Calculated properties

| compound | symmetry | system | method | remark | result | lab value |
|---|---|---|---|---|---|---|
| ZnIn2GeO6 | I4/m | - | HSE06@PBE | doubtful: the gap is so narrow that the bands may be crossed or inverted | computed energy band gap 0.10 eV | - |
| ordered In0.25Ga0.75Se0.25S0.75 | P3m1, no. 156 | +1.6% equibiaxial strain in (0001), other strain components zero | GW (G0W0@PBE) | - | computed energy band gap 1.69 eV | - |
| AcH2 | Fm-3m, no. 225 | -1.5% uniaxial deformation along [111] | r2SCAN+rVV10 | - | D(E) averaged from about 0.2 eV below to about 0.2 eV above EF 0.284 states/eV per atom; average electron speed at the Fermi level 6.024 10⁵ m/s; total energy per atom referenced to zero strain 1.456 meV per atom; uniaxial tensile stress (negative in compression) -1.780 GPa | - |
| rock salt NbC | Fm-3m, no. 225 | - | DFT (PBEsol) | - | elastic constant C44 174.6 GPa | C44 150 GPa (rock salt, single crystal) |
| AuInO2 | R-3m | - | MACE-MPA-0 (machine-learned potential) | - | lowest zone-center optical phonon frequency (negative if imaginary) 84.87 cm^-1 | - |
| ordered MgS0.5Te0.5 | P3m1, no. 156 | (11-20) biaxial strain, ε = +2% | DFT (PBEsol) | without LO-TO splitting | highest Γ-point phonon frequency 332 cm^-1 | - |
| SnHfGeSiSe8 | P2, no. 3 | - | DFT (PBEsol) | - | cell volume per atom 23.0 Å^3/atom | - |
| ordered PbS0.5Te0.5 | P4/mmm, no. 123 | - | PET-MAD-S 1.6 (machine-learned potential) | - | cell volume per atom 31.1 Å^3/atom | - |
| Ge7SiC8 | P3m1 | +1.6% biaxial strain in the (0001) plane, other dimensions held | DFT-LDA | - | computed energy band gap 0.00 eV | - |
| ZnO | Fm-3m, no. 225 | at the lattice parameters of NiO | rigid-ion Morse (force field) | - | bulk modulus 175 GPa | ZnO (Fm-3m): bulk modulus 202.5 GPa (powder, 300 K, high-pressure X-ray diffraction) |
| rutile WO2 | P42/mnm, no. 136 | - | DFT (PBEsol) | - | elastic constant C33 543.9 GPa; elastic constant C44 156.0 GPa; VRH Poisson's ratio 0.284 | - |
| Co2MoB4 | Immm, no. 71 | - | AM05 | - | D(E) averaged from about 0.2 eV below to about 0.2 eV above EF 0.259 states/eV per atom | - |
| ordered MgS0.5Se0.5 | P-4m2, no. 115 | - | AM05 | - | me* 0.23 m_e | - |
| ZrSn2SiO6 | Amm2, no. 38 | - | r2SCAN meta-GGA | - | cell volume per atom 13.4 Å^3/atom | - |
| ZnTiBr6 | R-3 | - | DFT (PBE) | - | computed energy band gap 1.08 eV | - |
| CuCo2Ni | P-6m2 | - | WC | - | D(E) averaged from about 0.2 eV below to about 0.2 eV above EF 0.872 states/eV per atom; average electron speed at the Fermi level 3.347 10⁵ m/s; spin polarization near the Fermi level -64.10 %; maximum atom-resolved spin moment 1.725 Bohr magnetons | - |